r2SCAN run on SrMg2Pt (Cmcm) finished: λ_ep = 0.38, percentage of the electron-phonon coupling constant λ from the three lowest branches = 31 %, SC transition temperature (Tc) = 0.12 K, T_c^aniso = 0.21 K, superconducting transition temperature from the McMillan formula = 0.15 K, Allen-Dynes superconducting critical temperature = 0.16 K
PBEsol + SOC run on Bi-IV finished: λ_ep = 2.27, percentage of the electron-phonon coupling constant λ from the three lowest branches = 35 %, SC transition temperature (Tc) = 7.6 K, T_c^aniso = 7.6 K, superconducting transition temperature from the McMillan formula = 6.1 K, Allen-Dynes superconducting critical temperature = 7.5 K; vs measured: Bi (amorphous): electron–phonon coupling constant = 2.46 (tunnelling), superconducting temperature = 6 K (approximate value)
r2SCAN run on Sc2Mg2Ag (I4/mmm) finished: λ_ep = 0.39, percentage of the electron-phonon coupling constant λ from the three lowest branches = 56 %, SC transition temperature (Tc) = 0.12 K, T_c^aniso = 0.14 K, superconducting transition temperature from the McMillan formula = 0.16 K, Allen-Dynes superconducting critical temperature = 0.16 K
PBEsol + SOC run on Ba2Ga7Sn (P-4m2) finished: λ_ep = 0.40, percentage of the electron-phonon coupling constant λ from the three lowest branches = 18 %, SC transition temperature (Tc) = 0.22 K, T_c^aniso = 0.22 K, superconducting transition temperature from the McMillan formula = 0.26 K, Allen-Dynes superconducting critical temperature = 0.26 K
PBEsol + SOC run on Li2IrSi3 (P6_3/mmc) finished: λ_ep = 0.50, percentage of the electron-phonon coupling constant λ from the three lowest branches = 15 %, SC transition temperature (Tc) = 1.7 K, T_c^aniso = 1.8 K, superconducting transition temperature from the McMillan formula = 2.0 K, Allen-Dynes superconducting critical temperature = 2.1 K; vs measured: electron–phonon coupling constant = 0.52 (polycrystal, by McMillan's formula, McMillan formula from Tc = 3.7 K and calorimetric Debye temperature); Li2IrSi3 (phase not stated): superconducting temperature = 3.8 K
r2SCAN run on TmZn12 (I4/mmm) finished: λ_ep = 0.29, percentage of the electron-phonon coupling constant λ from the three lowest branches = 20 %, SC transition temperature with 4f magnetism ignored = 0.00 K, anisotropic-gap critical temperature with the 4f electrons treated as non-magnetic = 0.00 K, phonon-enhanced Sommerfeld coefficient = 6.8 mJ/(K² mol of formula units), electronic density of states N(E_F) for both spin directions = 0.17 per eV per atom
PBEsol run on Fe6Ga (R-3m) finished: electron-phonon coupling strength in the minority spin channel = 0.48, λ_tr (minority spin) = 0.48
r2SCAN run on Ho3Rh9Sn3Si2 (P-62m) finished: λ_ep = 0.20, percentage of the electron-phonon coupling constant λ from the three lowest branches = 39 %, SC transition temperature with 4f magnetism ignored = 0.00 K, anisotropic-gap critical temperature with the 4f electrons treated as non-magnetic = 0.00 K, phonon-enhanced Sommerfeld coefficient = 8.5 mJ/(K² mol of formula units), electronic density of states N(E_F) for both spin directions = 0.18 per eV per atom
PBEsol + SOC run on HfTa3C4 (Pm-3m) finished: λ_ep = 0.66, percentage of the electron-phonon coupling constant λ from the three lowest branches = 30 %, SC transition temperature (Tc) = 5.2 K, T_c^aniso = 5.6 K, superconducting transition temperature from the McMillan formula = 6.3 K, Allen-Dynes superconducting critical temperature = 6.5 K
PBEsol + SOC run on BiCu3Se4 (I-42m) finished: λ_ep = 0.49, percentage of the electron-phonon coupling constant λ from the three lowest branches = 39 %, SC transition temperature (Tc) = 0.51 K, T_c^aniso = 0.64 K, superconducting transition temperature from the McMillan formula = 0.64 K, Allen-Dynes superconducting critical temperature = 0.66 K
r2SCAN run on MoSi2-type Zr2Pd (I4/mmm) finished: λ_ep = 0.42, percentage of the electron-phonon coupling constant λ from the three lowest branches = 56 %, SC transition temperature (Tc) = 0.30 K, T_c^aniso = 0.44 K, superconducting transition temperature from the McMillan formula = 0.35 K, Allen-Dynes superconducting critical temperature = 0.35 K
r2SCAN run on NdRuSi2 (P2_1/m) finished: λ_ep = 0.48, percentage of the electron-phonon coupling constant λ from the three lowest branches = 25 %, SC transition temperature with 4f magnetism ignored = 1.1 K, anisotropic-gap critical temperature with the 4f electrons treated as non-magnetic = 1.4 K, McMillan estimate of T_c with the 4f electrons treated as non-magnetic = 1.3 K, superconducting T_c^AD with 4f magnetism ignored = 1.4 K
PBEsol + SOC run on SrGaSn (P6_3/mmc) finished: λ_ep = 0.19, percentage of the electron-phonon coupling constant λ from the three lowest branches = 26 %, SC transition temperature (Tc) = 0.00 K, T_c^aniso = 0.00 K, phonon-enhanced Sommerfeld coefficient = 1.5 mJ/(K² mol of formula units), electronic density of states N(E_F) for both spin directions = 0.18 per eV per atom
r2SCAN run on Ti3GeN2 (P6_3/mmc) finished: λ_ep = 0.53, percentage of the electron-phonon coupling constant λ from the three lowest branches = 10 %, SC transition temperature (Tc) = 3.1 K, T_c^aniso = 3.6 K, superconducting transition temperature from the McMillan formula = 3.6 K, Allen-Dynes superconducting critical temperature = 3.7 K
r2SCAN run on PdAg2 (C2/m) finished: λ_ep = 0.09, percentage of the electron-phonon coupling constant λ from the three lowest branches = 19 %, SC transition temperature (Tc) = 0.00 K, T_c^aniso = 0.00 K, phonon-enhanced Sommerfeld coefficient = 2.2 mJ/(K² mol of formula units), electronic density of states N(E_F) for both spin directions = 0.28 per eV per atom
r2SCAN run on ScTe4 (P4/mcc) finished: λ_ep = 0.64, percentage of the electron-phonon coupling constant λ from the three lowest branches = 21 %, SC transition temperature (Tc) = 2.0 K, T_c^aniso = 2.1 K, superconducting transition temperature from the McMillan formula = 2.3 K, Allen-Dynes superconducting critical temperature = 2.3 K
r2SCAN run on ScZrAl4 (F-43m) finished: λ_ep = 0.11, percentage of the electron-phonon coupling constant λ from the three lowest branches = 26 %, SC transition temperature (Tc) = 0.00 K, T_c^aniso = 0.00 K, phonon-enhanced Sommerfeld coefficient = 5.0 mJ/(K² mol of formula units), electronic density of states N(E_F) for both spin directions = 0.32 per eV per atom
r2SCAN run on YPd5Al2 (I4/mmm) finished: λ_ep = 0.13, percentage of the electron-phonon coupling constant λ from the three lowest branches = 23 %, SC transition temperature (Tc) = 0.00 K, T_c^aniso = 0.00 K, phonon-enhanced Sommerfeld coefficient = 4.9 mJ/(K² mol of formula units), electronic density of states N(E_F) for both spin directions = 0.23 per eV per atom
r2SCAN run on Ta4C3 (R3m) finished: λ_ep = 0.29, percentage of the electron-phonon coupling constant λ from the three lowest branches = 20 %, SC transition temperature (Tc) = 0.00 K, T_c^aniso = 0.00 K, phonon-enhanced Sommerfeld coefficient = 3.8 mJ/(K² mol of formula units), electronic density of states N(E_F) for both spin directions = 0.18 per eV per atom
r2SCAN run on TiAsTe (Immm) finished: λ_ep = 0.11, percentage of the electron-phonon coupling constant λ from the three lowest branches = 22 %, SC transition temperature (Tc) = 0.00 K, T_c^aniso = 0.00 K, phonon-enhanced Sommerfeld coefficient = 0.81 mJ/(K² mol of formula units), electronic density of states N(E_F) for both spin directions = 0.10 per eV per atom
PBEsol + SOC run on Ba2TaO4 (I4/mmm) finished: λ_ep = 0.37, percentage of the electron-phonon coupling constant λ from the three lowest branches = 14 %, SC transition temperature (Tc) = 0.22 K, T_c^aniso = 0.31 K, superconducting transition temperature from the McMillan formula = 0.27 K, Allen-Dynes superconducting critical temperature = 0.28 K
r2SCAN run on Sc5Ge3 (P6_3/mcm) finished: λ_ep = 0.22, percentage of the electron-phonon coupling constant λ from the three lowest branches = 13 %, SC transition temperature (Tc) = 0.00 K, T_c^aniso = 0.00 K, phonon-enhanced Sommerfeld coefficient = 13 mJ/(K² mol of formula units), electronic density of states N(E_F) for both spin directions = 0.58 per eV per atom
PBEsol + SOC run on Sc3SnB (Pm-3m) finished: λ_ep = 0.16, percentage of the electron-phonon coupling constant λ from the three lowest branches = 6 %, SC transition temperature (Tc) = 0.00 K, T_c^aniso = 0.00 K, phonon-enhanced Sommerfeld coefficient = 4.1 mJ/(K² mol of formula units), electronic density of states N(E_F) for both spin directions = 0.30 per eV per atom
PBEsol + SOC run on La3Ir2B2N3 (I4/mmm) finished: λ_ep = 0.36, percentage of the electron-phonon coupling constant λ from the three lowest branches = 14 %, SC transition temperature (Tc) = 0.18 K, T_c^aniso = 0.26 K, superconducting transition temperature from the McMillan formula = 0.22 K, Allen-Dynes superconducting critical temperature = 0.23 K